First-principles data

Formula; Space group; System; Functional; Result; observed
Ag3TeSe3Cl; R3m; -; r2SCAN + SOC; r²SCAN energy gap with spin-orbit interaction 1.16 eV; -
orthorhombic La₂SnAs; Cmcm, No. 63; -; r2SCAN+rVV10; "real relative permittivity (n² − k²) at 633 nm 9.0; imaginary part of the relative permittivity at 633 nm 11"; -
tetragonal Ta₄CoZn; P4/mcc, No. 124; -; r²SCAN; "average QTAIM atomic volume of Ta 16.6 Å3; average QTAIM atomic volume of Co 14.2 Å3; average QTAIM atomic volume of Zn 15.4 Å3"; -
Mg(H2SO4)2(HSO4)2; P21/c; -; r2SCAN+rVV10; cell volume per atom 10.6 Å³ per atom; volume 11.04 Å³/atom (diffraction)
vanadocene (C₁₀H₁₀V); -; -; r2SCAN+rVV10; "electron effective mass mn* (density of states) 4.2 mₑ; effective density of states for electrons at T = 300 K 2.1e+20 cm⁻³; energy separation to the next conduction band of the same spin 0.00 eV; density of states effective mass of holes 33 mₑ; 300 K effective density of valence-band states NV 4.7e+21 cm⁻³; E(VB) − E(VB−1) in the spin channel of the valence-band maximum 0.00 eV"; -
monoclinic Si₃CCl₇; C2/c, No. 15; -; r2SCAN+rVV10; enthalpy of formation -1.19 eV per atom; -
tetragonal MgTi₂Ni₂; P4/mbm, No. 127; -; r²SCAN; theoretical band gap 0.00 eV; -
InRuO4; P21/c; -; r²SCAN; electron effective mass m* 2.10 mₑ; -
triclinic ZnCl₆; P1̄, No. 2; -; r²SCAN; r2SCAN gap without SOC 2.34 eV; -
orthorhombic Er₃B₅O₁₂; Pmna, No. 53; -; r²SCAN; "average Er Bader charge 2.25 e; average B Bader charge 2.43 e; average O Bader charge -1.57 e"; -
rhombohedral Rb₃K₃HgF₈; R3̄m, No. 166; -; r²SCAN; "me* in the ab plane 0.94 mₑ; electron m* (∥ c) 0.92 mₑ"; -
rhombohedral LaYAsTe; R3m, No. 160; -; r2SCAN+rVV10; "La 5d PDOS at EF (states/eV/La atom) 0.71; La 4f PDOS at EF (states/eV/La atom) 0.11; Y 4d PDOS at EF (states/eV/Y atom) 0.59; As 4s PDOS at EF (states/eV/As atom) 0.003; As 4p PDOS at EF (states/eV/As atom) 0.066; Te 5s PDOS at EF (states/eV/Te atom) 0.003"; -
cubic Tl₃SbSe₃; P2₁3, No. 198; -; r2SCAN+rVV10; "average Tl Bader charge 0.51 e; average Sb Bader charge 0.87 e; average Se Bader charge -0.80 e"; -
tetragonal CuIn₅; P4/mmm, No. 123; -; r²SCAN; "intraband plasma frequency 9.01 eV; r.m.s. Fermi speed 13.2 ×10⁵ m/s; ρ0 × λ 8.54 ×10⁻¹⁶ Ω m²; min. plasma freq. 8.91 eV; maximum Drude plasma frequency 9.06 eV; ρ0λ along the best axis 8.42 ×10⁻¹⁶ Ω m²"; -
rhombohedral CsAmS₂; R3̄m, No. 166; -; r2SCAN+rVV10; "color coordinate L* 52; colour parameter a* -1; colour coordinate b* 6; C* 6"; -
tetragonal Nb₂PdAl; P4/mmm, No. 123; -; r²SCAN; "Nb 4d PDOS at EF (states/eV/Nb atom) 0.90; Pd 4d PDOS at EF (states/eV/Pd atom) 0.28; Al 3p PDOS at EF (states/eV/Al atom) 0.14"; -
triclinic C₁₁H₇NO₆; P1̄, No. 2; -; r2SCAN+rVV10; "Vzz(N) -2.16 ×10²¹ V/m²; quadrupole asymmetry parameter for nitrogen 0.27; magnitude of e²qQ/h at the N site 1.07 MHz; highest ν_NQR(N) 0.873 MHz"; -
monoclinic C₁₄H₁₁NO₄; C2/c, No. 15; -; r2SCAN+rVV10; "average C Bader charge 0.28 e; average H Bader charge 0.22 e; average O Bader charge -1.24 e; average N Bader charge -1.34 e"; -
Ba2Pd6P3; P-62m; -; r²SCAN; enthalpy of formation -0.76 eV per atom; -
monoclinic MnRhTiSe₄; Cm, No. 8; -; r²SCAN; compression modulus 68 GPa; -
orthorhombic Hf₂NiPt; Amm2, No. 38; -; r²SCAN; "Vzz(Ni) 4.54 ×10²¹ V/m²; quadrupole asymmetry parameter for nickel 0.78; magnitude of e²qQ/h at the Ni site 17.8 MHz; highest ν_NQR(Ni) 9.75 MHz"; -
monoclinic MnSb₂F₈; C2/m, No. 12; 121Sb Mössbauer spectroscopy; r2SCAN+rVV10; "δIS (Sb, rel. to InSb) -7.36 mm/s; Sb quadrupole coupling constant 13.50 mm/s; Vzz(Sb) -30.8 ×10²¹ V/m²; quadrupole asymmetry parameter for antimony 0.19"; -
orthorhombic K₂CuAs; Cmcm, No. 63; -; r2SCAN+rVV10; "dE_g/dP -11.6 meV/GPa; theoretical change in band gap per unit volumetric strain 0.29 eV; theoretical V(∂Eg^dir/∂V) 0.74 eV; incompressibility K 25.0 GPa"; -
monoclinic Pd₃SnSb; Cm, No. 8; -; r²SCAN; "absorptive part of the interband relative permittivity at 0.5 eV 46; absorptive part of the interband relative permittivity at 0.75 eV 40; absorptive part of the interband relative permittivity at 1 eV 28; absorptive part of the interband relative permittivity at 1.25 eV 31; absorptive part of the interband relative permittivity at 1.5 eV 28; absorptive part of the interband relative permittivity at 2 eV 16"; -
rhombohedral AcHBrCl; R3m, No. 160; -; r2SCAN+rVV10; VB1–VB2 splitting 0.53 eV; -
Rh2IrAl8; Cm; -; r²SCAN; "occupation n_4d per Rh atom 8.5; barycentre of the filled part of the Rh 4d band referenced to the Fermi energy -3.37 eV; occupation n_5d per Ir atom 8.2; barycentre of the filled part of the Ir 5d band referenced to the Fermi energy -3.59 eV; occupation n_3p per Al atom 2.1; barycentre of the filled part of the Al 3p band referenced to the Fermi energy -4.27 eV"; -
triclinic La₅Rh₃; P1̄, No. 2; -; r²SCAN; "average La Bader charge 1.07 e; average Rh Bader charge -1.78 e"; -
monoclinic LaCuZn; C2/m, No. 12; -; r²SCAN; ρλ along the worst axis 22.9 ×10⁻¹⁶ Ω m²; -
orthorhombic Sr₃MgBr₈; C222, No. 21; -; r2SCAN+rVV10; electron effective mass m* 0.43 mₑ; -
C19H6F6O6; P21; -; r2SCAN+rVV10; "hull distance 246 meV atom⁻¹; E_coh per atom 5.58 eV per atom; mass density 1.82 g/cm^3"; -
trigonal Hf₂Ni₄ZnGa; P3̄m1, No. 164; -; r²SCAN; enthalpy of formation -0.52 eV per atom; -
Sr3Zn2Ga2; C2/m; -; r²SCAN; "magnitude of e²qQ/h at the Ga site 14.4 MHz; highest ν_NQR(Ga) 7.20 MHz"; -